First-principles data

With PET-OMAD-S (machine-learned potential), we obtain for InTaS₂ (space group P6̄m2) (+1.5% uniaxial strain parallel to [11̄00]) a strain energy Es of 1.657 meV per atom and a uniaxial stress (tension positive) of 1.713 GPa.
With rev-vdW-DF2, we obtain for Cr₂Cl₃I₃ (space group Amm2) (in the Ti₂Cl₃I₃ lattice) a computed bandgap of 0.7 eV.
With PET-OMat-S (machine-learned potential), we obtain for Li2MnF6 (space group P42/mnm) an atomic volume of 11 Å^3/atom. Experiment gives Li2MnF6 (P-3m1) a volume of 10.44 Å³/atom (diffraction).
Calculations on Mn₃Cr₄KO₁₂ (space group Im3̄) with DFT (r2SCAN) yield a highest spin moment of any atom of 3.820 μB.
With DFT (LDA), we obtain for Ge₅Sn (space group Imm2) a computed bandgap of 0.0 eV.
With PET-OMAD-S+D3(BJ) (machine-learned potential), we obtain for La3ScO6 (space group R3) (+1.6% biaxial strain in the (0001) plane) a strain energy Es of 5.205 meV per atom and a mean biaxial stress (tension positive) of 3.002 GPa.
With MACE-MPA-0 (machine-learned potential), we obtain for CrFeGa2 (space group P4/mmm) an atomic volume of 13 Å^3/atom.
Calculations on GeSn (space group Fm3̄m) with CHGNet 0.3.0 (machine-learned potential) yield a Voigt–Reuss–Hill shear modulus of 11.25 GPa, a Hill Young's modulus EH of 31.71 GPa, an elastic tensor component C11 of 119.0 GPa, an elastic tensor component C12 of 27.92 GPa, an elastic tensor component C44 of 1.93 GPa and a ν (Hill average) of 0.409.